DFT results

We ran PBEsol+D3 on zinc-blende AlP (F-43m) (remark: without LO-TO splitting) and found that its ω_max(Γ) is 450 1/cm. Measurements on it find a zone-centre TO phonon of 13.2 THz. We ran PBE on cubic Ba2BiTaO6 (Fm-3m) (+0.75% uniaxial strain along [001]) (remark: without LO-TO splitting) and found that its ω_max(Γ) is 773 1/cm. When rhombohedral MgRuO3 (R-3) is calculated with PET-OMat-S (machine-learned potential) (remark: without LO-TO splitting), the ω_max(Γ) is 601 1/cm. We ran PBE+rVV10L on hexagonal-diamond Ge (-1% (0001) biaxial strain) (remark: without LO-TO splitting) and found that its ω_max(Γ) is 288 1/cm. Experiment gives unstrained Ge (4-layer polytype, P63/mmc) a highest zone-centre phonon of 299 cm⁻¹ (powder, Raman). When layered LiCoO2 (R-3m) (-1% biaxial strain in the (11-20) plane) is calculated with PBEsol (remark: without LO-TO splitting), the ω_max(Γ) is 595 1/cm. Experiment gives unstrained LiCoO2 (R-3m) a highest zone-centre phonon of 594 cm⁻¹ (powder, Raman mapping). When HfPtSi2 (Pmmm) is calculated with PET-MAD-S 1.6 (machine-learned potential) (remark: doubtful; without LO-TO splitting), the ω_max(Γ) is 308 1/cm. When KBiO2 (R-3m) is calculated with r²SCAN (remark: without LO-TO splitting), the ω_max(Γ) is 404 1/cm. We ran PBE on tetragonal SrO2 (I4/mmm) (lattice parameters set to SrN2 values) (remark: without LO-TO splitting) and found that its ω_max(Γ) is 956 1/cm. In the lab, unstrained SrO2 (I4/mmm) shows a highest zone-centre phonon of 865 cm⁻¹ (powder, Raman). When Co5AgNi4 (P3m1) is calculated with PET-OMat-S (machine-learned potential) (remark: without LO-TO splitting), the ω_max(Γ) is 288 1/cm. When rhombohedral Nb5CN4 (R-3m) is calculated with PET-MAD-S 1.6 (machine-learned potential) (remark: without LO-TO splitting), the ω_max(Γ) is 620 1/cm. We ran PBEsol on tetragonal ordered Ga0.5Al0.5As (P-4m2) (-1.5% (001) biaxial strain) (remark: without LO-TO splitting) and found that its ω_max(Γ) is 394 1/cm. We ran SevenNet-0 (machine-learned potential) on trigonal ZrSiC2 (P3m1) (remark: without LO-TO splitting) and found that its ω_max(Γ) is 808 1/cm.